Calculations on AlGaNAs (Pmm2, no. 25) with PBE+D3(BJ) yield a cell volume per atom of 16 Å³ per atom.
With rigid-ion Morse (force field), we obtain for MgZnGe$_2$O$_6$ (R3, no. 146) a cell volume per atom of 10 Å³ per atom.
Calculations on SiGeO$_4$ (P1, no. 1) (at 2 GPa) with SevenNet-l3i5 (machine-learned potential) yield a cell volume per atom of 17 Å³ per atom.
With rigid-ion Morse (force field), we obtain for strontium barium titanium oxide (SrBaTi$_2$O$_6$) (P4/mmm, no. 123) (-1% biaxial strain in the (001) plane) a cell volume per atom of 12 Å³ per atom.
Calculations on potassium chloride (KCl) (-2.4% biaxial strain in the (001) plane) with MACE-MPA-0 (machine-learned potential) yield a cell volume per atom of 32 Å³ per atom. Experiment gives unstrained KCl (Fm-3m) a volume of 31.15 Å³/atom (diffraction).
Calculations on Ta3NbO10 (Amm2) (+1% uniaxial strain along [100]) with GGA-PBEsol yield a cell volume per atom of 17 Å³ per atom.
Calculations on zinc-blende BP (F-43m) with r²SCAN+rVV10 yield a cell volume per atom of 12 Å³ per atom. Measurements on it find a volume of 11.68 Å³/atom (diffraction).
With GGA-PBEsol, we obtain for BaSnGe$_3$O$_9$ (P$\bar{6}$c2, no. 188) a cell volume per atom of 15 Å³ per atom. Experimentally, it has a volume of 15.04 Å³/atom (diffraction).